Compound, Space group, System, experimental value, Theory, Formation energy per atom [eV atom⁻¹]
NbO(AsO₄), P4/n, -, -, r²SCAN+rVV10, -2.16
Zr5In2B8, P-6m2, -, -, PBEsol, -0.90
Pb₂Zr₂O₇, Imma, non-spin-polarized, -, r2SCAN, -2.38
MgHgGe2P4, I-4, -, -, r²SCAN+rVV10, -0.20
ThFe4P2, P42/mnm, -, -, r2SCAN, -0.59
ZnInO(PO₄), P2₁2₁2₁, -, -, r²SCAN+rVV10, -2.13
In₂GaAl₁₄Sb₁₇, Cm, -, -, r²SCAN+rVV10, -0.23
K₂ZnO₂, Ibam, -, -, r2SCAN, -1.48
Lu₂Sc₃O₇, Cm, -, -, r2SCAN, -3.67
Li₂CaMg₂ON₂, R3̄m, -, -, r²SCAN+rVV10, -1.37
Li₃SbTe₃, Pna2₁, -, -, r²SCAN+D4, -0.76
Ni₄Zn₃Ge, C2/m, -, -, r2SCAN, -0.24
AgTe, P-421m, -, -, r²SCAN+D4, 0.01
HfTiO₄, Pmma, -, "HfTiO4 (orthorhombic alpha-PbO2 type, disordered, Pbcn): formation enthalpy = -2034 kJ/mol (powder, 298 K, oxide-melt solution calorimetry with tabulated oxide enthalpies)", r2SCAN, -3.52
orthorhombic perovskite YGaO₃, -, -, -, HSE06, -2.84
Cu₁₇SiP₉, I4̄m2, -, -, r2SCAN, -0.10
FeNiGa4, P4/mmm, -, -, r²SCAN+rVV10, -0.20
K₂Ni₇O₁₄, P1̄, -, -, r²SCAN+U, -1.00
CdBe₃Te₄, Pmn2₁, -, -, r²SCAN+rVV10, -0.45
Cs2LiAlAsP, C2/m, -, -, r²SCAN+rVV10, -0.79
Ba₃Ag₂O₅, Pbca, -, -, r2SCAN, -1.85
MgAl₂SiN₄, P2₁, -, -, r²SCAN+rVV10, -1.53
Gd₂MgZrO₆, R3, -, -, HSE06, -3.37
NaMg₃Ti₇SiO₁₆, P1, -, -, r²SCAN+U, -3.05